Calculated properties

DFT (r2SCAN) predicts that AuInO2 (R-3m) (at 600 K) has a lattice thermal conductivity of 10 W/(m K), an isotopically pure lattice thermal conductivity of 10 W/(m K), a lattice thermal conductivity in 100 nm grains of 7.0 W/(m K), a lattice thermal diffusivity of 3.9 mm²/s, an isochoric heat capacity of 2.65 MJ/(m³ K) and a heat capacity weighted anharmonic linewidth percent of frequency of 2.7. Measurements on LiCoO2 (R-3m) find a thermal conductivity of 4 W/(m K) (polycrystal, 280 K, steady-state). r²SCAN+U predicts that layered lithium cobalt oxide (No. 166) (T = 300 K) has a lattice thermal conductivity (a) of 41 W/(m K), a lattice thermal conductivity (b) of 41 W/(m K) and a lattice thermal conductivity (c) of 8.3 W/(m K). DFT (r2SCAN) predicts that Al$_2$(SeO$_3$)$_3$ (P6$_3$/m, no. 176) (T = 600 K) has a lattice thermal conductivity (a) of 1.5 W/(m K), a lattice thermal conductivity (b) of 1.5 W/(m K) and a lattice thermal conductivity (c) of 5.6 W/(m K). DFT (r2SCAN) predicts that YNbRh$_2$Bi$_2$ (Pmn2$_1$, no. 31) (T = 600 K) has a lattice thermal conductivity (a) of 3.1 W/(m K), a lattice thermal conductivity (b) of 2.5 W/(m K) and a lattice thermal conductivity (c) of 3.1 W/(m K). DFT (r2SCAN) gives SrRu$_2$O$_6$ (P6$_3$/mcm, no. 193) (T = 300 K) a lattice thermal conductivity (a) of 8.9 W/(m K), a lattice thermal conductivity (b) of 8.9 W/(m K) and a lattice thermal conductivity (c) of 4.7 W/(m K). DFT (r2SCAN) predicts that double perovskite Sr$_2$SmNbO$_6$ (T = 300 K) has a lattice thermal conductivity (a) of 2.2 W/(m K), a lattice thermal conductivity (b) of 2.2 W/(m K) and a lattice thermal conductivity (c) of 2.1 W/(m K). r²SCAN+U predicts that BaCo2V2O8 (I41/acd) (at 300 K) has a lattice thermal conductivity (a) of 2.0 W/(m K), a lattice thermal conductivity (b) of 2.0 W/(m K) and a lattice thermal conductivity (c) of 3.8 W/(m K). r²SCAN+rVV10 predicts that GeTeSe (P2$_1$/m, no. 11) (T = 300 K) has a lattice thermal conductivity (a) of 0.78 W/(m K), a lattice thermal conductivity (b) of 2.9 W/(m K) and a lattice thermal conductivity (c) of 0.86 W/(m K).